Compound, Space group, Functional, Computed electronic band gap [eV], experimental value
LiScO2, R-3m, DD-r2SCANH, 6.9, -
BaLa4Ti4O15, P3c1, DFT (r2SCAN), 3.4, "BaLa4Ti4O15 (P-3c1): band gap = 3.85 eV (powder, diffuse reflectance onset)"
CaZrN2, R-3m, evGW0, 1.5, -
K2BaO2, P-3m1, TASK, 4.7, -
CsNiAsO4, R-3, r2SCAN+U, 3.7, -
CaBi4O9, P2/c, hybrid DFT (HSE06), 2.5, -
Sn3Te4, Cmmm, DFT (r2SCAN), 0.0, -
FeV2O6, P-1, r2SCAN+U, 1.0, -
ZnIn4P4S, R3m, G0W0 with spin-orbit coupling, 1.4, -
GaN, -, hybrid DFT (HSE06), 3.2, "band gap = 3.45 eV (wurtzite, 298 K)"
Ag2MgSiTe4, I-42m, DD-RSH-CAM with spin-orbit coupling, 1.5, -
TaNb3V4O20, Pm, DFT (r2SCAN), 2.4, -
Ag5Cr2F12, P-1, hybrid DFT (HSE06), 0.0, -
Y4Al2O9, P21/c, r2SCAN0, 7.2, -
Ba5Sb2O2, Ima2, hybrid DFT (HSE06), 1.6, -
CuAu-ordered GaAlN2, -, hybrid DFT (HSE06), 4.2, -